We ran DFT (PBE) on ordered K₀.₈Na₀.₂Cl (C2/m, no. 12) (+2% biaxial strain in the (001) plane) and found that its theoretical lowest direct bandgap is 4.884 eV.
We ran GFN1-xTB (tight binding) on Ti₅CN₄ (C2/m, no. 12) and found that its isotropic shear modulus μ (Hill approximation) is 109.1 GPa, its E_Hill is 284.2 GPa, its Poisson's ratio (Voigt–Reuss–Hill average) is 0.303, its isotropic aggregate VP is 8.400 km/s, its polycrystalline transverse sound velocity is 4.468 km/s and its Debye temperature from elastic constants is 705.7 K. Experiment gives Ti5CN4 (alloy, Fm-3m) a Young's modulus of 451 GPa (298 K, sound velocity) and a Poisson's ratio of 0.212 (298 K, sound velocity).
When wurtzite CuI (P63mc) is calculated with revPBE, the theoretical E_gap is 1.2 eV. In experiments on CuI (F-43m), the band gap is 3.1 eV (approximate value).
We ran DFT (PBE) on Pt3Ir5Si8 (Cm) and found that its avg. 1NN shell distance (Ir site) is 2.636 Å.
When Zn₂GaAl₃O₈ (Cm, no. 8) (+0.75% biaxial strain in the (001) plane) is calculated with DFT (PBE), the volume is 10 Å3/atom.
When Ni is calculated with WC, the volume is 10 Å3/atom. As measured, it has a volume of 10.94 Å³/atom (293 K, diffraction).
When ZrTiV₂O₈ (C222, no. 21) (-0.5% uniaxial strain along [100]) is calculated with DFT (PBEsol), the density of states N(E) averaged over approximately EF ± 0.4 eV is 0.425 states/eV per atom, the spin polarisation in the vicinity of the Fermi level is 88.70 %, the maximum spin magnetic moment on a single atom is 0.950 Bohr magnetons, the total energy per atom referenced to zero strain is 0.165 meV/atom and the tension-positive uniaxial stress is -0.786 GPa.
When Na₆ZnSn₂ (C2/m, no. 12) is calculated with PBE+D3(BJ), the density of states N(E) averaged over approximately EF ± 0.2 eV is 0.104 states/eV per atom.
When Pd₂MgNiO₄ (C2/m, no. 12) is calculated with HSE06 hybrid DFT, the theoretical E_gap is 0.0 eV.
We ran DFT (PBE) on NbV2O6 (P-3m1) and found that its crystal density is 5.593 g/cc, its mean nearest-neighbour distance is 2.030 Å, its cell parameter a is 3.452 Å, its lattice parameter c is 8.366 Å and its average V-site bond length (8 nearest neighbors) is 2.118 Å.
We ran optB86b-vdW+U on an ultrathin sheet of VOBr (+2% biaxial strain in its plane) and found that its total magnetic moment per atom is 0.7 μB per atom.
We ran DFT (PBE) on Sc2VN3 (P-3m1) (+2.4% uniaxial strain along [11-20]) and found that its density of states N(E) averaged over approximately EF ± 0.2 eV is 0.283 states/eV per atom.
We ran DFT-LDA on ordered InTe₀.₅Se₀.₅ (P3m1, no. 156) and found that its ΔHf is -0.4 eV atom⁻¹.
When Sr6CN2S (P4/mmm) is calculated with DFT (PBEsol), the ΔHf is -0.4 eV atom⁻¹.
We ran PBE+D3(BJ) on SbScSe2Te (R3m) (on the lattice of SbGaSe2Te) and found that its theoretical E_gap is 0.4 eV.
When Ag₂TaNbO₆ (P4/m, no. 83) is calculated with DFT (PBE), the direction-averaged hole mass mh (harmonic mean) is 0.815 m_e, the isotropic shear modulus μ (Hill approximation) is 83.38 GPa, the E_Hill is 214.3 GPa, the c11 is 246.2 GPa and the c12 is 127.4 GPa.